DFT results

AlGaN2 (P3m1); DFT (PBEsol); mean electron effective mass 0.23 m_e
w-BN (P63mc), -0.8% biaxial strain in the (11-20) plane; DFT (PBE); mean electron effective mass 0.40 m_e
AlGaP2 (P-4m2); optB88-vdW; mean electron effective mass 0.19 m_e
α-B (R-3m), -2.4% biaxial strain in the (10-10) plane, other dimensions held; PBEsol+D3(BJ); mean electron effective mass 1.20 m_e; vs measured: unstrained B (β-rhombohedral, R-3m): electron mass 4.5 m_e
rock-salt AgCl (Fm-3m), at 6 GPa; DFT (PBEsol); mean electron effective mass 0.25 m_e; vs measured: AgCl (Fm-3m) at ambient pressure: electron mass 0.302 m_e
antifluorite Li2Te; DFT (PBE); mean electron effective mass 0.36 m_e
antifluorite Rb2S, +0.75% strain applied along the [001] axis; DFT (PBE); mean electron effective mass 0.34 m_e
rutile F2Mg, at 2 gigapascals; DFT (PBE); mean electron effective mass 0.52 m_e
KTaO3 (Pm-3m), at 5 GPa; LAK; mean electron effective mass 0.44 m_e; vs measured: KTaO3 (perovskite, Pm-3m) at ambient pressure: electron mass 0.69 m_e
cubic Br3CsGe, in the CsCdBr3 lattice; SCAN; mean electron effective mass 0.12 m_e
As2CaCd2 (P-3m1), in the CaZn2As2 lattice; DFT (PBEsol); mean electron effective mass 0.07 m_e
InGaAlP3 (Imm2); DFT (PBE); mean electron effective mass 0.13 m_e